DFT results

PtAl2 (space group P-3m1) / EAM (force field) (remark: doubtful: it relaxed to a cell whose proportions differ from the given one's by over 8%) / volume 15 Å³/atom; vs lab value: PtAl2 (Fm-3m): volume 17.20 Å³/atom (diffraction)
monoclinic ordered Sc0.875Al0.125N (space group C2/m, no. 12), -2.4% strain applied along the [100] axis / PBEsol / computed band gap 0.0 eV
tetragonal Ca2ZnN2 (space group I4/mmm, no. 139), +1.6% (001) biaxial strain / PBEsol / mean electron mass 1.29 m_e
MoCrSi2 (space group P21), -1.6% biaxial strain in the (001) plane / PBEsol / volume 13 Å³/atom
orthorhombic Ba2SiO4 (space group Pnma, no. 62), biaxially strained by +1.5% in the (010) plane, cell otherwise fixed / PBEsol / mean electron mass 0.43 m_e
tetragonal PtCd2Zn (space group P4/mmm, no. 123), +2% [001] uniaxial strain, lateral dimensions fixed / PBEsol (remark: doubtful) / energy relative to the unstrained cell 2.635 meV/atom / uniaxial stress, positive in tension 3.216 GPa
Ti5NbN6 (space group P-3m1) / TPSS (remark: doubtful: it includes the strain energy of another functional's geometry) / energy of formation -1.7 eV/atom
cubic CsRb2CrO3 (space group P213, no. 198) / PBE+U / largest spin moment on one atom 2.840 μB